Computed values

PET-OMat-S (machine-learned potential) run on TaWMo₄ (space group Cmmm) finished: enthalpy of formation = -0.1 eV atom⁻¹
HSE06 run on Rh₆Zn₅B (space group Immm) (remark: doubtful: it includes the strain energy of another functional's geometry) finished: enthalpy of formation = -0.5 eV atom⁻¹
r²SCAN run on SrZnBiSb (space group I4/mmm) finished: enthalpy of formation = -0.6 eV atom⁻¹
LDA run on ordered Zr₀.₅Ti₀.₅As (space group P3̄m1) (remark: doubtful: it includes the strain energy of another functional's geometry) finished: enthalpy of formation = -1.1 eV atom⁻¹
PET-MAD-S 1.6+D3(BJ) (machine-learned potential) run on CaHfS3 (space group Pnma) finished: enthalpy of formation = -2.2 eV atom⁻¹
PBEsol run on Pd2Ni2Zn3 (space group R-3m) finished: enthalpy of formation = -0.3 eV atom⁻¹
r2SCAN+rVV10 run on MgSnCoF₆ (space group P312) (remark: doubtful: it includes the strain energy of another functional's geometry) finished: enthalpy of formation = -2.8 eV atom⁻¹
HSE06 run on Li6SnSi2F18 (space group P3) finished: enthalpy of formation = -3.1 eV atom⁻¹
r2SCAN+SOC run on Hf2Rh (space group Fd-3m) (remark: doubtful: it includes the strain energy of another functional's geometry) finished: enthalpy of formation = -0.6 eV atom⁻¹; vs experiment: formation enthalpy = -201 kJ/mol, or -0.693 eV per atom (give or take 0.016)
PBEsol run on Al₂Te₃ (space group I4₁md) finished: enthalpy of formation = -0.4 eV atom⁻¹; vs experiment: Al2Te3 (phase not stated): formation enthalpy = -78 kcal/mol, or -0.676 eV/atom (298 K, combustion microbomb calorimetry)
HSE06 run on Zr₂C (space group R3̄m) (remark: doubtful: it includes the strain energy of another functional's geometry) finished: enthalpy of formation = -0.8 eV atom⁻¹
optB88-vdW run on AlGaSb2O8 (space group Cm) finished: enthalpy of formation = -1.8 eV atom⁻¹